Simulation summary

Cr$_{2}$ZnC (R-3m, #166) | HSE06 | calculated band gap: 0.00 eV
gray Se, +3% [11-20] uniaxial strain | MS2 | electron band mass: 0.25 m_0
BaMn$_{2}$Sn$_{2}$ (I4/mmm, #139) | MACE-MPA-0 (machine-learned potential) | atomic volume: 26.3 Å3/atom
ZrSiC$_{2}$ (P3m1, #156) | revTPSS | calculated minimum direct band gap: 0.319 eV
Cd$_{6}$SnS$_{3}$Se$_{4}$ (Cm, #8), +1% (001) biaxial strain | r2SCAN | DOS near E$_{F}$ (about ±0.4 eV): 0.053 states/eV per atom | energy relative to the unstrained structure: 1.368 meV atom⁻¹ | mean in-plane normal stress in the tension-positive convention: 1.151 GPa
PtPdGeSi (P4mm, #99) | LDA | θ$_{D}$ from elastic constants: 325.2 K
Ti$_{2}$InC (R3m, #160) | r2SCAN | theoretical density: 6.147 g cm⁻³ | mean nearest-neighbour (NN) spacing: 2.346 Å | lattice parameter a: 3.126 Å | c-axis lattice parameter: 21.31 Å | average nearest-neighbor distance at the 13-coordinate In site: 3.118 Å; vs experiment: Ti2InC (P63/mmc): density 6.19 g/cm³ (X-ray diffraction)
Hf$_{3}$Zr$_{3}$PdSb$_{2}$ (P-62m, #189), +3% (0001) biaxial strain | r2SCAN | out-of-plane strain ε$_{⊥}$ for the (0001) orientation: -2.523 %
CuNb (Pm-3m, #221) | r2SCAN | K$_{0}$: 179 GPa
Sr$_{2}$CoBiO$_{6}$ (I4/m, #87) | PBEsol | DOS near E$_{F}$ (about ±0.2 eV): 0.589 states/eV per atom | spin polarization around the Fermi energy: -69.20 % | maximum local spin moment: 1.012 μ_B
Ca$_{2}$MgNi$_{4}$Sn$_{3}$ (P-4m2, #115) | LAK (remark: doubtful: it includes the strain energy of another functional's geometry) | formation enthalpy: -0.22 eV per atom
ordered Cs$_{2}$MgSn$_{0.5}$Si$_{0.5}$ (Amm2, #38) | LAK | formation enthalpy: -0.07 eV per atom
CrCo$_{2}$PdN (P4/mmm, #123), uniaxially strained by +2.4% along [001], zero transverse strain | r2SCAN | mean nearest-neighbour (NN) spacing: 2.078 Å
A15 V$_{3}$Au | BLYP | DOS near E$_{F}$ (about ±0.2 eV): 1.784 states/eV per atom
SnSSe (Ima2) | DSH+SOC | calculated band gap: 3.33 eV; vs experiment: SnSSe (alloy, P-3m1): band gap 1.59 eV (nanostructure, diffuse reflectance)
PbNi$_{2}$Br$_{6}$ (P-31m, #162) | SCAN | calculated band gap: 1.63 eV
PtAu$_{3}$Pd$_{3}$Al (C2/c, #15) | EAM (force field) | K$_{0}$: 153 GPa
W$_{6}$CoPtNi$_{4}$ (Amm2, #38), -1.5% (100) biaxial strain | HSE06 | DOS near E$_{F}$ (about ±0.4 eV): 0.508 states/eV per atom | energy relative to the unstrained structure: 12.38 meV atom⁻¹ | mean in-plane normal stress in the tension-positive convention: -10.18 GPa
MgHg$_{2}$S$_{3}$ (Cc, #9), -1.2% [010] uniaxial strain | PBEsol | atomic volume: 24.3 Å3/atom
MgPt$_{2}$Al (P4/mmm, #123) | PET-OMAD-S (machine-learned potential) | formation enthalpy: -0.95 eV per atom
Cu$_{6}$GaSb (Pmm2, #25), at p = 5 GPa | PBEsol | atomic volume: 12.7 Å3/atom
Fe$_{3}$Ge (Pm-3m, #221), +1% [001] uniaxial strain | PBEsol+DMFT | largest persistent d-electron local moment in the paramagnet: 1.557 μ_B | largest instantaneous d-shell magnetic moment: 2.200 μ_B | ratio of the quasiparticle effective mass to the band mass: 3.950
Li$_{10}$SiP$_{2}$Se$_{12}$ (P4$_{2}$mc, #105), +1% [100] uniaxial strain | r2SCAN (remark: doubtful) | hole effective mass (harmonic mean over directions): 2.659 m_0
LiTlO (Pmmn, #59) | MACE-MPA-0+D3(BJ) (machine-learned potential) | formation enthalpy: -1.36 eV per atom